Computed values

cubic V2Pt6B in Fm-3m, no. 225 was studied in DFT-PBEsol, where its cell volume per atom equals 14.2 A^3/atom. anti-CdI2-type Ti2O in P-3m1 was studied in PET-MAD-S 1.6 (machine-learned potential), where its cell volume per atom equals 12.2 A^3/atom. Ba2MgUO6 in Fm-3m (+3% biaxial strain in the (111) plane) was studied in PET-OMat-S+D3(BJ) (machine-learned potential), where its cell volume per atom equals 15.5 A^3/atom. Within DFT-PBEsol, monoclinic V2Bi5O12 in C2/m, no. 12 (spin-restricted) is found to have a cell volume per atom of 13.9 A^3/atom. Sr2ReCdO6 in Fm-3m was studied in r²SCAN+D3(BJ), where its cell volume per atom equals 13.7 A^3/atom. Within DFT-PBEsol, alpha-Sr2VO4 in I4/mmm (-1% biaxial strain in the (100) plane) is found to have a cell volume per atom of 12.7 A^3/atom. In the lab, unstrained Sr2VO4 (I4/mmm) shows a volume of 13.22 Å³/atom (diffraction). cubic MnAl (manganese aluminum) in Pm-3m, no. 221 (ε_biax = +1.6% in the (001) plane) was studied in MS1, where its cell volume per atom equals 12.8 A^3/atom. tetragonal PdNiSn4 in P4/mmm, no. 123 (uniaxial strain ε = +1.5% along [001]) was studied in DFT-PBEsol, where its cell volume per atom equals 21.1 A^3/atom.